{"compound": "scandium hafnium zirconium nitride Sc3Hf2ZrN6", "space_group": "C2/m", "method": "r2SCAN", "volume [Å³ per atom]": 11.6}
{"compound": "Sr-Au compound Sr3Au2", "space_group": "P4/mbm", "method": "r2SCAN", "volume [Å³ per atom]": 32.3, "experiment": "Sr3Au2 (R-3): volume = 32.59 Å³/atom (diffraction)"}
{"compound": "yttrium copper platinum oxide YCu3Pt4O12", "space_group": "Im-3", "method": "r2SCAN", "volume [Å³ per atom]": 10.7}
{"compound": "V-Ni-Rh compound V4Ni5Rh4", "space_group": "I4/m", "method": "r2SCAN", "volume [Å³ per atom]": 12.3}
{"compound": "Y2Sc2Sn2N", "space_group": "I4/mmm", "method": "r2SCAN", "volume [Å³ per atom]": 22.3}
{"compound": "Ge6 N1 V10", "space_group": "P-31m", "method": "r2SCAN", "volume [Å³ per atom]": 13.3}
{"compound": "C13H10AgF3N4O3S", "space_group": "P-1", "method": "r²SCAN+rVV10", "volume [Å³ per atom]": 10.7}
{"compound": "C19H18N2", "space_group": "P-1", "method": "r²SCAN+rVV10", "volume [Å³ per atom]": 9.1}